Zr3NbMoWN6 [Cm] by r2SCAN → theoretical band gap 0.00 eV
orthorhombic Cd2MgS3(100) surface [Pmn2_1], 4.1 Å thin film by HSE06@PBE → theoretical band gap 3.50 eV
3R-MoSe2 [R3m], sheet, 1 layer by rVV10 → theoretical band gap 1.57 eV [measured: MoSe2 (3-layer polytype, R3m): optical gap = 1.51 eV (nanostructure, 2 layers, photoluminescence)]
LaB6 [Pm-3m], (111) surface, 11.9 Å film by r²SCAN+rVV10 → theoretical band gap 0.00 eV
cubic MoCaBa2O6 [Fm-3m] by PBE → theoretical band gap 2.15 eV
β-trisilicon tetranitride(0001) surface, 5.8 Å thin film by HSE06@PBE → theoretical band gap 3.72 eV [measured: bulk Si3N4 (amorphous): band gap = 5.0 eV (298 K)]
trigonal GeSSe [P3m1] by HSE06 → theoretical band gap 0.73 eV
rhombohedral SnPbCl4 [R-3m] by SCAN → theoretical band gap 3.31 eV
YRh2Ge2 [I4/mmm], (100) surface, 4.1 Å film by r²SCAN+rVV10 → theoretical band gap 0.00 eV
tetragonal ZnPdTi2 [P4mm] by PBEsol → theoretical band gap 0.00 eV
trigonal potassium hexafluorotitanate(IV) [P-3m1] by PBE0 → theoretical band gap 7.70 eV
Ge4SSe3 [Pm] by HSE06@PBE → theoretical band gap 1.49 eV [measured: GeS0.25Se0.75 (alloy, Pnma): band gap = 1.27 eV (nanostructure, diffuse reflectance)]
rhombohedral InAlN2 [R3m] by HSE06+D3(BJ)-ATM → theoretical band gap 1.94 eV [measured: Al0.5In0.5N (alloy, wurtzite, P63mc): optical gap = 2.56 eV (film, sputtered on sapphire, degenerate n-type 10^20-10^21 cm-3, Burstein-Moss shifted)]
monoclinic CdSb4 [P2_1/c] by RPBE → theoretical band gap 0.00 eV
rhombohedral NbTaNaKO6 [R3m] by HSE06@PBE → theoretical band gap 4.04 eV
monoclinic MoWSSe3 [Cm], sheet, 1L by r²SCAN+D3(BJ) → theoretical band gap 1.62 eV
Zr3CN, (0001) film, roughly 10 Å in thickness, outermost C sites occupied by Si by PBEsol → theoretical band gap 0.00 eV
CsRbPt3S4 [Fmm2] by HSE06@PBE → theoretical band gap 2.58 eV
copper, (001) film, ≈11-Å-thick layer by rSCAN → theoretical band gap 0.00 eV
tetragonal ZnMgO2 [P4/mmm] by GW (G0W0@PBEsol) → theoretical band gap 3.25 eV [measured: Mg0.5Zn0.5O (alloy): band gap = 4.5 eV (film, metastable solid solution)]
rhombohedral potassium lutetium sulfide(11-20) surface [R-3m], 4.0 Å thin film by r2SCAN → theoretical band gap 3.46 eV [measured: KLuS2 (R-3m): optical gap = 4.03 eV (at room temperature, by photoluminescence excitation, on Eu-doped single-crystalline platelets)]
tetragonal niobium monophosphide(110) surface [I4_1md], 7.1 Å thin film by LDA → theoretical band gap 0.00 eV [measured: bulk NbP (non-centrosymmetric tetragonal, I41md): band gap = 0 eV (metallic, no gap)]
Cu3Sn [P63/mmc], (0001) surface, 6.4 Å film by PBE → theoretical band gap 0.00 eV [measured: bulk Cu3Sn (phase not stated): band gap = 0 eV (a metal, no gap)]
tantalum mononitride, (11-20) film, roughly 10 Å in thickness, outermost Ta sites occupied by W by LDA → theoretical band gap 0.00 eV
HgCd2S2Se [P3m1], (11-20) surface, 8.4 Å film by PBE+D3(BJ) → theoretical band gap 1.22 eV
MgZnSSe [P3m1], (11-20) surface, 4.1 Å film by HSEsol → theoretical band gap 4.07 eV
orthorhombic Ni2CoSi6 [Fmmm] by LDA → theoretical band gap 0.00 eV
rocksalt barium monotelluride by PBEsol → theoretical band gap 1.42 eV
NaO3Br [P213] by HSE03 → theoretical band gap 5.84 eV [measured: optical gap = 4.85 eV (single crystal, fundamental absorption, indirect transitions, optical absorption)]
rhombohedral boric oxide [R-3c] by HSE06@PBE → theoretical band gap 6.69 eV [measured: B2O3 (amorphous): optical gap = 7.2 eV (UV absorption edge)]
tetragonal bismuth oxyselenide [I4/mmm] by HSE06@PBE → theoretical band gap 1.21 eV
Cd2ZnS2Se [Imm2], (100) surface, 8.1 Å film by HSE06 → theoretical band gap 2.83 eV